Computed values

When the (121) surface of tantalum germanide (TaGe) in Immm, #71 is calculated with r2SCAN meta-GGA, the work function Φ is 4.24 eV.
When strontium magnesium nickel oxide (SrMg7Ni16O32) in I-42m, #121 is calculated with r2SCAN+U, the magnetic moment per atom is 0.29 Bohr magnetons per atom.
We ran r2SCAN meta-GGA on zirconium nickel silicide (ZrNiSi2) in Cmcm, #63 and found that its magnetic moment per atom is 0.00 Bohr magnetons per atom.
We ran r2SCAN meta-GGA on Ti2Sn in P63/mmc and found that its cell volume per atom is 18.2 A^3/atom. In experiments on it, the volume is 17.81 Å³/atom (diffraction).
We ran r2SCAN meta-GGA on intermetallic Mg2HfIr3(110) surface in Cmmm, #65 and found that its work function Φ is 4.02 eV.
We ran r2SCAN meta-GGA on calcium bismuth manganese oxide (Ca2BiMnO6) in Cmc21, #36 and found that its surface V_O formation energy is 2.91 eV.
We ran HSE06 hybrid DFT on WMn2P12 in C2/c and found that its calculated min. direct gap is 0.98 eV and its calculated electronic band gap Eg with SOC included is 0.51 eV.
We ran HSE06 hybrid DFT on MgSiO3 post-perovskite and found that its calculated electronic band gap is 7.03 eV. Experimentally, MgSiO3 (enstatite, Pbca) has a band gap of 8.8 eV (300 K, normal-incidence specular reflectance).